[DFT-r2SCAN] wurtzite SiGe (space group P63mc), (10-10) surface, 16.9 Å film, hydrogen-capped: surface energy γ relative to the bulk crystal and gas-phase H2 = 0.225 J/m2
[PBE+D3(BJ)] trigonal ScGaS3 (space group P3m1, No. 156), nanosheet, 1L: calculated E_g (direct) = 1.072 eV
[MS2] trigonal GeSi11 (space group P3m1, No. 156), substitutional phosphorus impurity at the silicon site (site 3 of 11), 1 of 44 replaced: calculated largest spacing between adjacent energy levels near the Fermi level = 0.301 eV, calculated energy separation between the highest filled and lowest empty states = 0.000 eV
[DFT (LDA)] rhombohedral Mg5Ge (space group R32, No. 155), neutral vacant magnesium site (next to 3 Ge and 9 Mg), supercell size: 24 atoms: electronic DOS in a window of about ±0.4 eV centered on the Fermi energy = 0.404 states/eV per atom
[DFT-r2SCAN] triclinic Ge2SnSiO8 (space group P1, No. 1) (remark: doubtful: it includes the strain energy of another functional's geometry): ΔE_f = -1.98 eV per atom
[DFT-PBEsol] bcc In: mean atomic volume = 25.8 Å3/atom; vs experiment: In (I4/mmm): volume 25.49 Å³/atom (diffraction)
[DFT-PBE] trigonal ZrTiO2 (space group P321, No. 150): ΔE_f = -2.59 eV per atom
[revPBE] AlSc2N3 (space group Immm), (001) surface, 18.5 Å film: ionization energy = 2.80 eV
[DFT-PBEsol] tetragonal TiNbCN (space group P4/mmm, No. 123), neutral vacant nitrogen site, 32-atom supercell, referenced to the pure elements (remark: doubtful): ΔE_f = 2.69 eV
[DFT-HSE06] CdCl2-type CoCl2, nanosheet, 1L (remark: doubtful: the differences between the cells may be largely numerical noise or rounding): calculated E_g = 3.99 eV; vs experiment: CoCl2 (R-3m): band gap 3.9 eV (film, 1 layer, scanning tunnelling spectroscopy at low temperature)
[DFT-PBE] HfZrSe2Te2 (space group P2/m), sheet, 1 layer: calculated E_g = 0.00 eV
[DFT-PBE] wurtzite InP (space group P63mc, No. 186), neutral vacant indium site, supercell size: 36 atoms (remark: doubtful: the moment doesn't fit the electron count, so bands are partly filled on this k-mesh): net spin magnetic moment per cell = 1.5 μB, highest spin magnetic moment among all atomic sites = 0.200 μB
[AM05] monoclinic Ge2STe (space group Cm, No. 8), substitutional aluminum impurity at the germanium site (site 1 of 2), 1 of 18 replaced: calculated energy separation between the highest filled and lowest empty states = 0.000 eV
[DFT (LDA)] cristobalite SiO2 (space group P41212, No. 92), (100) face, 7.6 Å slab: ionization energy = 7.88 eV; vs experiment: SiO2 (amorphous): ionisation energy 9.4 eV
[DFT-r2SCAN] rhombohedral BaGe3 (space group R-3m, No. 166): ΔE_f = -0.28 eV per atom
[DFT-PBEsol] W2MoSi6 (space group Immm), Ge substituting for Si (next to 2 Mo, 5 Si and 3 W), 16.7% Ge: electronic DOS in a window of about ±0.4 eV centered on the Fermi energy = 0.158 states/eV per atom
[r2SCAN+rVV10] BAlN2, (11-20)-oriented film, film thickness ~9 Å, plane indexed on the ordered lattice: CBM depth below vacuum = 2.26 eV
[DFT-PBEsol] orthorhombic Ta2O5 (space group Cmmm, No. 65), (010) face, 19.7 Å slab: ionization energy = 5.67 eV
[DFT-PBE] tetragonal Nb2CN (space group P4/mmm, No. 123) (remark: doubtful: the cell and its end members may not have kept one structure): formation energy referenced to the Fm-3m phases of NbC and NbN = -7.923 meV per atom
[DFT-PBEsol] rhombohedral Ni4As3Se5 (space group R3, No. 146), substitutional magnesium impurity at the nickel site (next to 3 As and 3 Se), 1 of 8 replaced: electronic DOS in a window of about ±0.4 eV centered on the Fermi energy = 0.464 states/eV per atom
[WC] Cu2CoSnS4 (space group I-42m): calculated energy separation between the highest filled and lowest empty states = 0.022 eV
[DFT-r2SCAN] orthorhombic Ga2AlAs3 (space group Imm2, No. 44), (100) face, 6.0 Å slab: ionization energy = 5.39 eV
[CHGNet 0.3.0 (machine-learned potential)] rhombohedral NiHfO3 (space group R-3, No. 148): elastic stiffness coefficient c44 = 50.29 GPa, highest zone-center phonon frequency of the computed cell = 608.8 cm^-1, Poisson's ratio ν_H in the Hill approximation = 0.329, speed of sound (longitudinal, polycrystalline) = 5.009 km/s, speed of sound (shear waves, polycrystal) = 2.529 km/s, Debye temperature from elastic constants = 373.8 K
[DFT-r2SCAN] triclinic Rb4B4Se9S3 (space group P1, No. 1): mean atomic volume = 26.8 Å3/atom